Q: What does r²SCAN give for the (10-10) surface of CePtIn (space group P-62m) (6.5 Å film)?
A: The electron work function is 2.89 eV.

Q: What does r2SCAN+D3(BJ) give for the point defect Ti_Bi (5-fold site) in BiSbSe₃ (space group Pmn2₁) (1 in 8)?
A: The calculated maximum bandgap in the neighbourhood of the Fermi energy is 0.899 eV and the calculated ε(lowest unoccupied) − ε(highest occupied) is 0.000 eV.

Task: estimate the EAM (force field) result for the (110) surface of Ta₅W₄Al (space group P4/mmm) (4.6 Å film).
Answer: surface energy σ 1.99 J/m^2

In experiments on SrSb2O6 (P-31m), the band gap is 5.0 eV (powder, optical).
Task: estimate the evGW0@r2SCAN result for SrSb₂O₆ (strontium metaantimonate) (space group C2/m).
Answer: calculated bandgap energy 4.56 eV

Task: estimate the r²SCAN result for an isolated sheet of TaGeTe₄.
Answer: density of states within about 0.4 eV of the Fermi energy 0.360 states/eV per atom

Q: What does HSE give for Sc4In3N7 (space group R3)?
A: The calculated maximum bandgap in the neighbourhood of the Fermi energy is 3.012 eV and the calculated ε(lowest unoccupied) − ε(highest occupied) is 3.012 eV.

Q: What does LDA give for the point defect Hᵢ⁰ in ScCoP (space group Pnma) (24-atom cell)?
A: The density of states within about 0.4 eV of the Fermi energy is 0.659 states/eV per atom.

Q: What does r2SCAN-L give for Ti substituting for Ta in 1T-TaS2 (space group P-3m1) (1 in 9)?
A: The density of states within about 0.4 eV of the Fermi energy is 0.476 states/eV per atom.

Task: estimate the r²SCAN result for the (100) surface of Sr2ZnSb2 (space group Cmc21) (9.2 Å film).
Answer: conduction band minimum below the vacuum level 2.83 eV

Q: What does r2SCAN+D3(BJ) give for the point defect Va_Se⁰ (site 2 of 5) in In₇GaTe₃Se₅ (space group P3m1) (48-atom cell)?
A: The average outward breathing displacement of the defect's nearest neighbours is -0.386 Å and the greatest distance moved by any host atom is 0.386 Å.

Q: What does r²SCAN give for Y₄Ir₂Pd (space group C2/m)?
A: The volume per atom is 22.8 Å3/atom.

Task: estimate the r²SCAN result for the point defect Va_Te⁰ in Cu₄TeSe₅ (space group Pmmn) (40-atom cell).
Answer: density of states within about 0.4 eV of the Fermi energy 0.524 states/eV per atom

Task: estimate the r2SCAN+SOC result for Sc₆P₃As₂Sb (space group C2/m).
Answer: density of states within about 0.4 eV of the Fermi energy 0.141 states/eV per atom

Q: What does optB88-vdW give for Cs₂MgZnAg₂S₄ (space group C222)?
A: The volume per atom is 26.6 Å3/atom.

Q: What does HSE give for the point defect Ni_Ru⁰ in WRuNi₂ (space group P4/mmm) (32-atom cell, from the pure elements) (remark: doubtful: it includes the strain energy of another functional's geometry)?
A: The E_form is 0.93 eV.

Q: What does HSE give for the point defect Fe_Mn in CrB-type manganese monoboride (1 in 12)?
A: The density of states within about 0.4 eV of the Fermi energy is 0.265 states/eV per atom, the spin polarization near EF is -24.69 %, the total magnetic moment per cell is 34.53 μB and the largest local spin magnetic moment μ_spin is 3.257 μB.

Q: What does r²SCAN give for the (010) surface of Ag₂Te₃ (space group Immm) (8.7 Å film)?
A: The surface energy σ is 0.44 J/m^2.

Q: What does optB88-vdW give for TaMoS₂Se₂ (space group Pmc2₁)?
A: The density of states within about 0.4 eV of the Fermi energy is 0.522 states/eV per atom.

In the lab, undoped ZrS3 (ZrSe3 type, P21/m) shows an optical gap of 2.08 eV (single crystal, indirect exciton gap, E perpendicular to b, optical absorption).
Q: What does HSE06+D3(BJ) give for the point defect Ti_Zr in ZrS₃ (zirconium trisulphide) (space group P2₁/m) (1 in 8)?
A: The calculated maximum bandgap in the neighbourhood of the Fermi energy is 1.891 eV and the calculated ε(lowest unoccupied) − ε(highest occupied) is 1.891 eV.

Task: estimate the r²SCAN result for Hf₃Cr₂FeAu₃Si₆ (space group F222).
Answer: density 10.13 g/cm^3, average distance from each atom to its closest neighbor 2.466 Å, a-axis lattice constant 5.500 Å, b-axis length 10.48 Å, c-axis lattice parameter 16.55 Å and average distance from Fe to its 8 nearest neighbors 2.569 Å

Task: estimate the HISS result for Ga₅As₄Sb (space group I4̄m2).
Answer: calculated bandgap energy 1.24 eV

Task: estimate the vdW-DF-C09 result for the (11-20) surface of KOsF6 (space group R-3) (11.3 Å film).
Answer: surface energy σ 0.25 J/m^2

Q: What does optB88-vdW give for the (010) surface of RbInP (space group C2/m) (4.2 Å film) (remark: doubtful: it includes the strain energy of another functional's geometry)?
A: The surface energy σ is 0.54 J/m^2.

Task: estimate the MS-B86bl result for the point defect Va_As⁰ (site 1 of 3) in TeAs₂ (space group P3̄m1) (63-atom cell, Te-rich) (remark: doubtful: it includes the strain energy of another functional's geometry).
Answer: E_form 1.35 eV